BaPbLa2Ni2Ru2O12 in R3 by r2SCAN meta-GGA => D_calc 7.63 g/cm³, cohesive energy 5.51 eV atom⁻¹
Zr5O3 in Cmc21 by r2SCAN meta-GGA => enthalpy of formation -2.20 eV atom⁻¹
monoclinic InMoO in #10 by r2SCAN meta-GGA => enthalpy of formation -1.00 eV atom⁻¹
monoclinic Sr2CrOsO6 in #11 by r2SCAN+U => largest local moment 2.29 Bohr magnetons, saturation magnetization 0.00 T, FM stabilisation energy against the most favourable competing order -224 meV per magnetic atom [experimental value: Sr2CrOsO6 (R-3): ordered moment = 2.03 μB (for Cr, 2 K, neutron powder diffraction), saturation moment per atom = 0.022 μB (polycrystal, 4.5 K, vibrating-sample magnetometry up to 35 T)]
Sc2Pt3Si2 in Pbam by r2SCAN meta-GGA => enthalpy of formation -1.27 eV atom⁻¹
monoclinic Mn3AlAs3 in #11 by r2SCAN+rVV10 => volume per atom 16.7 Å^3/atom
TaMoO4 in P2/c by r2SCAN meta-GGA => volume per atom 11.7 Å^3/atom
Mg3MoN4 in P-1, (10-1) surface by DFT (PBEsol) => surface energy 0.96 J m-2
tetragonal Ti4Mn2InAl in #115, (001) facet by r2SCAN meta-GGA => surface energy 1.82 J m-2
orthorhombic YFeOs in #62 by r2SCAN meta-GGA => r2SCAN saturation magnetization μ_0M_s 0.00 T
triclinic Sc2ZrSiP2S12 in #2 by r2SCAN+rVV10 => D_calc 2.74 g/cm³, cohesive energy 4.66 eV atom⁻¹
Ag2ZnO4 in Fd-3m by r2SCAN meta-GGA => enthalpy of formation -0.34 eV atom⁻¹